Calculated properties

formula, space group, system, method, remark, result, measured
vacancy-ordered double perovskite Rb2WCl6, Fm-3m, -, PBE, doubtful, DOS near EF (about ±0.4 eV) 0.774 states/eV per atom, -
Ge2STe, "Cm, #8", -, HSE06@PBE, -, theoretical energy gap 0.76 eV, -
WSSe, "P-3m1, #164", -, PBE+D3(BJ), -, directional harmonic mean hole mass ⟨1/mh*⟩⁻¹ 0.743 m_e, -
(100) CdZn4STe4 surface, "Imm2, #44", 8.7 Å thick, PBE, -, mean NN distance 2.529 Å; film thickness measured between the outermost atomic centers 7.184 Å; minimum nearest-neighbour distance 2.288 Å, -
(110) zinc-blende indium monoantimonide surface, "F-43m, #216", 11.5 Å thick, HSE06+D3(BJ), -, VBM depth below vacuum 4.88 eV, "ionisation energy 4.77 eV (single crystal, (110) face, photoelectric threshold)"
Ge3C, "P-4m2, #115", "neutral Ge vacancy (V_Ge) (next to 4 Ge), 32-atom simulation cell", RPBE, -, DOS near EF (about ±0.4 eV) 0.137 states/eV per atom, -
Ti-W-Rh compound TiWRh2, "P4/mmm, #123", "(110) facet, 3.9 Å thick", PBEsol, -, theoretical energy gap 0.00 eV, -
Cs2SiCl6, Fm-3m, -, r2SCAN, -, cell volume per atom 30.1 Å³/atom, -
vanadium(III) oxide bromide, "Pmmn, #59", "atomically thin sheet, 2L", LDA, -, workfunction 5.23 eV, -
(010) monoclinic hafnium(IV) oxide surface, -, 7.7 Å thick, PBEsol, -, conduction band minimum below the vacuum level 1.88 eV, HfO2 (phase not stated): electron affinity 2.7 eV
(100) ScSnSe2I surface, "I-4m2, #119", 4.5 Å thick, BLYP, -, theoretical smallest direct gap 1.643 eV, -
(100) T′-phase lanthanum copper oxide surface, -, 8.0 Å thick, PBE, -, surface energy σ 0.92 J/m2, -
AlGaNP, R3m, "neutral Al-on-P antisite, 28-atom cell, from the pure elements", r2SCAN, doubtful: it includes the strain energy of another functional's geometry, defect formation enthalpy ΔHf 2.40 eV, -
hafnium zirconium oxide Hf3ZrO8, "P2/m, #10", "neutral Hf vacancy (V_Hf) (site 1 of 2), 24-atom simulation cell", PBEsol, -, mean outward displacement of first-shell atoms from the defect site 0.192 Å; maximum atomic displacement in the host lattice 0.511 Å, -
In2S3, R-3c, -, PET-OMat-S (machine-learned potential), -, bulk modulus B 70 GPa, "In2S3 (I41/amd): bulk modulus 57 GPa (powder, 300 K, synchrotron X-ray diffraction in a diamond anvil cell)"
cobalt nickel silicide Co3Ni2Si10, "C2/m, #12", "(100) facet, 10.8 Å thick", PET-OMat-S (machine-learned potential), -, surface energy σ 1.74 J/m2, -
3R-copper indium oxide, -, "neutral antisite In on the Cu sublattice (In_Cu), 28-atom simulation cell", AM05, -, theoretical HOMO-LUMO energy gap ΔEHL 0.168 eV, -
Si5C, "I-4m2, #119", -, PBEsol, -, cell volume per atom 16.4 Å³/atom, -
BiSb3SeTe5, Cm, "(010) surface, 6.4 Å film", PBE, -, theoretical smallest direct gap 0.242 eV, -
SiC, Cmc21, "N substituting for C (site 1 of 2), under +2% of biaxial strain in the (11-20) plane, 1 in 16", TPSS, -, theoretical maximum bandgap in the neighbourhood of the Fermi energy 1.619 eV; theoretical HOMO-LUMO energy gap ΔEHL 0.000 eV, "undoped SiC (α (wurtzite), P63mc): band gap 3.3 eV (indirect)"
Hf2GeSiO8, Imm2, -, PBEsol, -, cell volume per atom 10.6 Å³/atom, -
Bi4P4TeS5, "P2/m, #10", -, PBEsol, -, DOS near EF (about ±0.4 eV) 0.351 states/eV per atom, -
Pd-Pb compound PdPb2, "I4/mcm, #140", "substitutional Au impurity at the Pd site (Au_Pd), 1-in-8 replacement", r2SCAN, doubtful: it includes the strain energy of another functional's geometry, substitution energy E_sub 0.46 eV, -
niobium vanadium oxide NbVO5, "Cm, #8", "(010) facet, 9.3 Å thick", LDA, -, VBM depth below vacuum 7.10 eV, -
lanthanum hafnium oxide La4Hf3O12, "R-3, #148", -, MACE-MPA-0 (machine-learned potential), -, cell volume per atom 13.8 Å³/atom, -
zircon-type thorium orthogermanate, -, -, r2SCAN, -, "c44 55.35 GPa; VRH Poisson's ratio 0.350; longitudinal acoustic velocity (polycrystalline average) 5.861 km s⁻¹; speed of sound (shear waves, polycrystal) 2.815 km s⁻¹; Debye temperature ΘD from the average sound velocity 387.4 K", -
PtSe2, -, "neutral Se-on-Pt antisite in a sheet, 36-atom cell", HSE06, -, VBM depth below vacuum 5.84 eV, -
(100) titanium(IV) oxide-II surface, -, 9.1 Å thick, PBEsol, -, conduction band minimum below the vacuum level 5.34 eV, TiO2 (phase not stated): electron affinity 4.1 eV (from conduction band minimum versus vacuum)
(111) fluorite-type cobalt disilicide surface, -, 12.4 Å thick, PBE, -, workfunction 5.01 eV, CoSi2 (Fm-3m): work function 4.4 eV
Sr2SeS, "P4/nmm, #129", "substitutional Sb impurity at the Se site (Sb_Se) (site 2 of 2), with 25% antimony", revPBE+D3(BJ), doubtful, total spin moment per cell 0.444 μB; maximum local spin moment 0.349 μB, -
SnGeSSe, "Pm, #6", "atomically thin sheet, thickness 1 layer", rVV10, doubtful, VBM depth below vacuum 4.54 eV, -
(0001) beta-trisilicon tetranitride surface, "P63/m, #176", 5.8 Å thick, PBEsol, -, conduction band minimum below the vacuum level 3.90 eV, Si3N4 (amorphous): electron affinity 2.1 eV